FeB-type TiSi, Ag substituting for Ti, site fraction 1/16 / r2SCAN+SOC (remark: doubtful: it includes the strain energy of another functional's geometry) / substitutional energy 3.5 eV
triclinic ordered InSbSe1.5Te1.5 (P1, triclinic), S substituting for Te (site 3 of 3), site fraction 1/9 / r2SCAN+D3(BJ) (remark: doubtful: the cells may differ in a second way, such as a distortion that only some of them made, so their differences needn't come from the stated change) / unit-cell parameter a 4.145 Å / lattice parameter b 7.160 Å / lattice constant c 10.22 Å / average distance from the dopant site to its 3 nearest neighbors 2.659 Å / volumetric strain based on volume per atom 1.298 %
tetragonal Ti-Rh-Al compound Ti4Rh5Al(1 0 1) surface (P4/mmm, tetragonal), 8.6 Å slab / DFT (r2SCAN) / surface energy per unit area 2.4 J/m2
RuWO5 (Pmma) / mBEEF / DOS near EF (about ±0.4 eV) 0.247 states/eV per atom
tysonite LaF3 (P-3c1, trigonal), Cl substituting for F (next to 6 F and 3 La), site fraction 1/54 / hybrid DFT (HSE06) / substitutional energy 3.2 eV
tetragonal Pt-Al compound Pt5Al(1 1 0) surface (P4/mmm, tetragonal), 3.9 Å slab / MEAM (force field) / surface energy per unit area 2.1 J/m2
triclinic Co3AlSi5 (cobalt aluminum silicide) (P-1, triclinic) / DFT (PBEsol) / DOS near EF (about ±0.4 eV) 0.479 states/eV per atom
SrAuAs (P-6m2), neutral Au vacancy (site 2 of 2), 36-atom cell / DFT (r2SCAN) / DOS near EF (about ±0.4 eV) 0.117 states/eV per atom
InGa7Te4S4 (P3m1), As substituting for Te (site 2 of 4), 1 in 12 / PET-OMAD-S+D3(BJ) (machine-learned potential) / substitutional energy 0.5 eV
tetragonal TaSi2 (tantalum silicide) (I4/mmm, tetragonal) / DFT (LDA) / DOS near EF (about ±0.4 eV) 0.287 states/eV per atom
rhombohedral Pt2NiSi4 (platinum nickel silicide) (R-3m, rhombohedral), neutral missing Si atom (9-fold site), vs. pure elements, 28 atoms/cell / hybrid DFT (HSE06) (remark: doubtful: it includes the strain energy of another functional's geometry) / E_f 1.9 eV
V3O7 (Pmmn), neutral V vacancy (7-fold site), 40-atom cell / HISS / calculated occupied-unoccupied gap 1.877 eV / total spin moment per cell 1 Bohr magnetons / max. atomic spin moment ms 0.890 Bohr magnetons
Sc2HfZr2Co2 (P1) / hybrid DFT (HSE06) / DOS near EF (about ±0.4 eV) 0.826 states/eV per atom
Mo3S2SeTe3 (Cm), V substituting for Mo (next to 1 S, 2 Se and 3 Te), 1 in 15 / r2SCAN+rVV10 (remark: doubtful: two programs disagree under rVV10) / unit-cell parameter a 13.47 Å
monoclinic IrAsTe(0 0 1) surface (P21/c, monoclinic), 12.4 Å slab / DFT (r2SCAN) / EA 4.6 eV
orthorhombic Mn-Fe-Ni compound Mn5Fe2Ni3(1 1 0) surface (Cmmm, orthorhombic), 6.9 Å slab / DFT (r2SCAN) (remark: doubtful: this method may have relaxed the cell to another structure than the given one) / total magnetic moment per atom 2.7 μ_B/atom
tetragonal LiSr2CuO4 (lithium strontium copper oxide) (P4/mmm, tetragonal), neutral antisite Cu on the Li sublattice, 32-atom supercell / hybrid DFT (HSE06) (remark: doubtful: the run may have ended in a false, metastable or unconverged electronic or spin state) / calculated occupied-unoccupied gap 0.000 eV / total spin moment per cell 0.000 Bohr magnetons / max. atomic spin moment ms 0.499 Bohr magnetons
monoclinic Sr5SnSe6 (strontium tin selenide) (C2/m, monoclinic), (0 1 0) surface, 13.1 Å slab / DFT (PBEsol) / ionization potential (IP) 3.6 eV
tetragonal Cs2GeCl4Br2 (I4/mmm, tetragonal) / hybrid DFT (HSE06) / atomic volume 34 Å3/atom
tetragonal Mg-Ag-Al compound MgAg6Al (P4/mmm, tetragonal), neutral antisite Ag on the Al sublattice, vs. pure elements, 32 atoms/cell / DFT (PBEsol) / E_f 0.4 eV
hexagonal La-Ir-Zn compound LaIr3Zn2 (P6/mmm, hexagonal), neutral missing Ir atom, vs. pure elements, 36 atoms/cell / DFT (PBEsol) / E_f 1.1 eV
orthorhombic BaSr2FeO5 (barium strontium iron oxide) (Immm, orthorhombic) / DFT (PBEsol) (remark: doubtful) / formation energy per atom -2.4 eV per atom
triclinic ordered Hf3Te0.25S0.75 (P1, triclinic) / optPBE-vdW / atomic volume 20 Å3/atom
Heusler Rh2CuSn (Fm-3m) / DFT (PBEsol) / DOS near EF (about ±0.4 eV) 0.474 states/eV per atom
orthorhombic ordered Hf0.5Zr0.5IrW (Imm2, orthorhombic) / hybrid DFT (HSE06) / atomic volume 17 Å3/atom
In5GaSe6 (P3m1), neutral Ga-on-In antisite (site 4 of 5), 36-atom cell, from the pure elements / r2SCAN+D3(BJ)-ATM+SOC / E_f 0.0 eV
cubic KSrRhH6 (potassium strontium rhodium hydride) (F-43m, cubic), Ir substituting for Rh, site fraction 1/8 / hybrid DFT (HSE06) / calculated largest spacing between adjacent energy levels near the Fermi level 4.244 eV / calculated occupied-unoccupied gap 4.244 eV
trigonal Mg-Pd-Zn compound Mg6Pd2Zn(11-20) surface (P-3m1, trigonal), 6.9 Å slab / rev-vdW-DF2 / DOS near EF (about ±0.2 eV) 0.419 states/eV per atom
L10 PtFe / EAM (force field) / atomic volume 13 Å3/atom; vs experiment: volume 13.70 Å³/atom (diffraction)
RhTeCl (C2/m), sheet, 3 layers / MACE-MPA-0+D3(BJ) (machine-learned potential) / cleavage energy 0.5 J/m2
TaW7 (Pm-3) / hybrid DFT (HSE06) / bulk modulus K 307 GPa
ScAlGe (Cmcm), (010) surface, 9.8 Å film / DFT (r2SCAN) / vacuum work function 2.9 eV